Calculated properties

formula  space group  case  experiment  functional  remark  result
MgZnCd2Te4  Pm  -  -  GGA-PBEsol  doubtful  long-wavelength refractive index (mean over directions) 2.842
triclinic Ba4As5P7  P1  -  -  LDA  doubtful: it includes the strain energy of another functional's geometry  energy of mixing from BaP3 and BaAs3 in the P21/c structure 19.58 meV/atom
rhombohedral In5PSb4  R3m  +3% biaxial strain in (0001), no Poisson relaxation  -  GGA-PBEsol  -  lowest optical phonon at the zone centre (negative if imaginary) 26.12 cm⁻¹
In2BiSbS2  Cm  -3% uniaxial strain along [010]  -  rVV10  -  lowest optical phonon at the zone centre (negative if imaginary) 39.24 cm⁻¹
tetragonal intermetallic W2IrRu  I4/mmm  lattice parameters set to W2IrCo values  -  TPSS  -  density of states within about 0.2 eV of the Fermi level 0.709 states/eV per atom; mean Fermi velocity 6.623 10⁵ m/s
trigonal Hf3SSe2Te3  P3m1  -  -  rev-vdW-DF2  doubtful: it includes the strain energy of another functional's geometry  energy of formation -1.2 eV per atom
orthorhombic Sn2GeSi5  Cmm2  -  -  r²SCAN+SOC  -  hole mass (harmonic mean over directions) 0.150 m_e
trigonal BeCaSSe  P3m1  -  -  GGA-PBEsol  -  lowest optical phonon at the zone centre (negative if imaginary) 52.15 cm⁻¹
hexagonal magnesium zinc selenide (MgZn2Se3)  P63mc  -  -  PET-MAD-S 1.6 (machine-learned potential)  -  energy of formation -1.1 eV per atom
NbV5Ir2  P-4m2  -  -  PET-MAD-S 1.6 (machine-learned potential)  -  shear modulus (Hill average) 112.0 GPa; Young's modulus (Hill average) 282.9 GPa; highest zone-centre vibration of the computed cell 337.3 cm⁻¹; energy of mixing from Nb3Ir and V3Ir in the Pm-3n structure 49.12 meV/atom; Poisson's ratio (Hill average) 0.263; longitudinal speed of sound in a polycrystal 5.688 km/s
orthorhombic intermetallic CoNiFe  Imm2  -  CoNiFe (alloy, Fm-3m): bulk modulus 177 GPa (from single-crystal sound velocities)  MACE-MPA-0 (machine-learned potential)  -  bulk modulus 172 GPa
rhombohedral Al4N2PAs  R3m  -  -  r²SCAN  -  lattice constant a 3.490 Å; lattice constant c 35.23 Å; density 3.243 g/cm³; mean distance to the nearest neighbour 2.038 Å